Simulation summary

1. vacancy-ordered double perovskite cesium zirconium bromide: r²SCAN (remark: without LO-TO splitting) maximum zone-center phonon frequency (no LO-TO splitting) 224 cm⁻¹
2. SrMgAgSn2 (I-4m2), -1.5% axial strain in the [001] direction: SevenNet-l3i5 (machine-learned potential) (remark: without LO-TO splitting) maximum zone-center phonon frequency (no LO-TO splitting) 206 cm⁻¹
3. NbAsS (Immm): r²SCAN (remark: without LO-TO splitting) maximum zone-center phonon frequency (no LO-TO splitting) 313 cm⁻¹
4. Cu3Ag (P-6m2): PBEsol (remark: without LO-TO splitting) maximum zone-center phonon frequency (no LO-TO splitting) 244 cm⁻¹
5. Rb3YBr6 (R-3): PBEsol (remark: without LO-TO splitting) maximum zone-center phonon frequency (no LO-TO splitting) 187 cm⁻¹
6. Be2CuGaS4 (I-42m): PBEsol (remark: without LO-TO splitting) maximum zone-center phonon frequency (no LO-TO splitting) 561 cm⁻¹
7. MnPd2Pb (Fm-3m): PBEsol (remark: without LO-TO splitting) maximum zone-center phonon frequency (no LO-TO splitting) 162 cm⁻¹
8. Na4BaSb2 (R-3m): PET-MAD-S 1.6 (machine-learned potential) (remark: without LO-TO splitting) maximum zone-center phonon frequency (no LO-TO splitting) 202 cm⁻¹
9. KCdP (P4/nmm): r²SCAN (remark: without LO-TO splitting) maximum zone-center phonon frequency (no LO-TO splitting) 254 cm⁻¹
10. ZrAuZn (P63/mmc): HSE06 (remark: without LO-TO splitting) maximum zone-center phonon frequency (no LO-TO splitting) 249 cm⁻¹
11. Nb4Se3S5 (Cm): rVV10 (remark: without LO-TO splitting) maximum zone-center phonon frequency (no LO-TO splitting) 355 cm⁻¹
12. AlB2-type chromium diboride (P6/mmm), ε_biax = +0.75% in the (11-20) plane: HSE06 (remark: without LO-TO splitting) maximum zone-center phonon frequency (no LO-TO splitting) 930 cm⁻¹
13. SrIrRhSe6 (P312): MACE-MPA-0 (machine-learned potential) (remark: without LO-TO splitting) maximum zone-center phonon frequency (no LO-TO splitting) 201 cm⁻¹
14. YHBr2 (P63/mmc): PET-OMAD-S+D3(BJ) (machine-learned potential) (remark: without LO-TO splitting) maximum zone-center phonon frequency (no LO-TO splitting) 1162 cm⁻¹
15. SrMgS2O8 (R-3), +3% equibiaxial strain in (0001), other strain components zero: HISS (remark: without LO-TO splitting) maximum zone-center phonon frequency (no LO-TO splitting) 1235 cm⁻¹
16. silica (C2221), [001] axis strained by +4.5%, remaining dimensions unchanged: PBEsol (remark: without LO-TO splitting) maximum zone-center phonon frequency (no LO-TO splitting) 1212 cm⁻¹ [measured: unstrained SiO2 (P42/mnm): highest zone-centre phonon = 966.2 cm⁻¹ (Raman)]
17. SrMgTe2 (R-3m): MACE-MPA-0 (machine-learned potential) (remark: without LO-TO splitting) maximum zone-center phonon frequency (no LO-TO splitting) 208 cm⁻¹
18. YHAt2 (P63/mmc): r2SCAN+D3(BJ) (remark: without LO-TO splitting) maximum zone-center phonon frequency (no LO-TO splitting) 831 cm⁻¹
19. Ga5AlN4P2 (P3m1): r²SCAN (remark: without LO-TO splitting) maximum zone-center phonon frequency (no LO-TO splitting) 662 cm⁻¹
20. CaSbO2Cl (P21/m), ε_biax = +1% in the (001) plane: r²SCAN (remark: without LO-TO splitting) maximum zone-center phonon frequency (no LO-TO splitting) 651 cm⁻¹
21. MgIrCu2 (P4/mmm): PET-OMat-S (machine-learned potential) (remark: without LO-TO splitting) maximum zone-center phonon frequency (no LO-TO splitting) 320 cm⁻¹
22. Mg2PbGePAs3 (P1): r²SCAN (remark: without LO-TO splitting) maximum zone-center phonon frequency (no LO-TO splitting) 356 cm⁻¹
23. Co4Zn (I4/m), 16 GPa: PBEsol (remark: without LO-TO splitting) maximum zone-center phonon frequency (no LO-TO splitting) 310 cm⁻¹
24. VWSe2Te2 (P3m1): rVV10 (remark: without LO-TO splitting) maximum zone-center phonon frequency (no LO-TO splitting) 310 cm⁻¹
25. C15 TiCo2 (Fd-3m), +3% biaxial strain in the (110) plane, other dimensions held: r²SCAN (remark: without LO-TO splitting) maximum zone-center phonon frequency (no LO-TO splitting) 339 cm⁻¹
26. LaFBr2 (P63/mmc), -1.5% axial strain in the [11-20] direction: PBEsol+D3(BJ) (remark: doubtful: it relaxed to a cell whose proportions differ from the given one's by over 8%; without LO-TO splitting) maximum zone-center phonon frequency (no LO-TO splitting) 363 cm⁻¹
27. scandium niobate (F-43m): vdW-DF3-opt1 (remark: without LO-TO splitting) maximum zone-center phonon frequency (no LO-TO splitting) 972 cm⁻¹
28. Sb3Ga2As5 (R3m): r²SCAN (remark: doubtful: it relaxed to a cell whose proportions differ from the given one's by over 8%; without LO-TO splitting) maximum zone-center phonon frequency (no LO-TO splitting) 289 cm⁻¹
29. TiTaV2Ge2 (P4mm): PET-OMAD-S (machine-learned potential) (remark: without LO-TO splitting) maximum zone-center phonon frequency (no LO-TO splitting) 319 cm⁻¹
30. MgTi3C (Pm-3m): LDA (remark: without LO-TO splitting) maximum zone-center phonon frequency (no LO-TO splitting) 672 cm⁻¹
31. CsRbGeCl4 (I4mm), [110] axis strained by +2%, remaining dimensions unchanged: PET-MAD-S 1.6 (machine-learned potential) (remark: without LO-TO splitting) maximum zone-center phonon frequency (no LO-TO splitting) 203 cm⁻¹
32. In4BiSb3 (P-43m), +0.8% axial strain in the [001] direction: optB88-vdW (remark: without LO-TO splitting) maximum zone-center phonon frequency (no LO-TO splitting) 158 cm⁻¹